crystal; symmetry; system; method; remark; result; expt.
ordered K0.5Na0.5NbO3; #160; [0001]–[1-100] shear strain: +3.6%; HSE03; -; calculated bandgap energy 3.3 eV; -
MoRe; P3m1; -; PBE; -; average volume per atom 15 Å3/atom; -
HfZr3N4; C2/m; +1.6% uniaxial strain along [010]; rev-vdW-DF2; -; calculated bandgap energy 0.0 eV; -
gaspéite (nickel(II) carbonate); -; -; revTPSS; -; largest local spin magnetic moment μ_spin 1.603 Bohr magnetons; ordered moment = 1.9 μB (for Ni, at 4.5 K, by neutron diffraction, on a powder)
CaCuNiP2; I-4m2; -; MACE-MPA-0 (machine-learned potential); -; bulk elastic modulus 88 GPa; -
SnGeSi14; P-42m; -; PET-OMAD-S (machine-learned potential); -; average volume per atom 21 Å3/atom; -
BFN (Ba2FeNbO6); #123; +3% equibiaxial strain in (001); PBE; -; average volume per atom 14 Å3/atom; -
Cr4N3; #139; -; PET-OMat-S (machine-learned potential); without LO-TO splitting; maximum zone-center phonon frequency (no LO-TO splitting) 610 cm-1; -
ordered Sc0.5In0.5N; #25; -0.75% equibiaxial strain in (001); PBEsol; -; "longest N bond length in the first coordination shell 2.331 Å; strain along the (001) plane normal 0.469 %"; -
ordered Ga0.25Al0.75N; #215; +1.6% equibiaxial strain in (001); PET-OMat-S (machine-learned potential); -; "strain energy per atom 4.849 meV per atom; mean in-plane stress σ∥ (positive = tensile) 4.332 GPa"; -
α-NaMnO2; C2/m; -; PBEsol; -; average volume per atom 11 Å3/atom; volume = 10.70 Å³/atom (diffraction)
Li2BiPF12; P-1; -; PBEsol; -; "arithmetic mean of the Voigt and Reuss shear moduli 15.91 GPa; E_Hill 38.37 GPa; Poisson's ratio (Hill) 0.206; longitudinal sound speed in the polycrystalline material 3.229 km s⁻¹; vt (polycrystal) 1.965 km s⁻¹"; -
Sn4C3Ge; #156; uniaxial [0001] strain of +1.5%; rev-vdW-DF2; -; average volume per atom 19 Å3/atom; -
ordered AlIn0.5Ga0.5O3; #187; -; PBE; doubtful: it includes the strain energy of another functional's geometry; E_form -2.0 eV atom⁻¹; -
ordered In0.875Al0.125As; #25; +3% equibiaxial strain in (001); WC; -; average volume per atom 29 Å3/atom; -
SnGe11; #156; -; GFN1-xTB (tight binding); -; average volume per atom 25 Å3/atom; -
thorium titanate (ThTi2O6); #15; uniaxial [010] strain of -0.5%; PBEsol; without LO-TO splitting; maximum zone-center phonon frequency (no LO-TO splitting) 721 cm-1; unstrained ThTi2O6 (brannerite (monoclinic), C2/m): highest zone-centre phonon = 765 cm⁻¹ (ceramic, Raman spectroscopy)
ordered Zr1.5Ti0.5N; #74; Ima2 atomic arrangement; revTPSS; doubtful: it includes the strain energy of another functional's geometry; total energy with respect to the Amm2-ordered phase 5.925 meV per atom; -
InGa2N3; #8; +1% equibiaxial strain in (100); PBE; -; "reciprocal of the direction-averaged inverse hole effective mass 0.161 mₑ; strain energy per atom 2.639 meV per atom; mean in-plane stress σ∥ (positive = tensile) 3.263 GPa"; -
TlGaSSe; P3m1; +0.75% biaxial strain in the (0001) plane; PBE+D3(BJ); -; "strain energy per atom 0.673 meV per atom; mean in-plane stress σ∥ (positive = tensile) 0.605 GPa"; -
HfSiC2; #115; -; PET-OMat-S (machine-learned potential); -; "arithmetic mean of the Voigt and Reuss shear moduli 27.50 GPa; E_Hill 78.24 GPa; C11 307.0 GPa; C12 58.60 GPa; C13 126.8 GPa; C33 280.7 GPa"; -
Sr2GeMnO6; #164; under an applied pressure of 6 GPa; PBEsol0; not the ground state; magnetic moment per atom 0.3 μ_B/atom; -
Hg3Al2S6; R3; -; r2SCAN; -; calculated bandgap energy 1.5 eV; -
Nb3AsP2; #5; -; PBEsol; -; average volume per atom 16 Å3/atom; -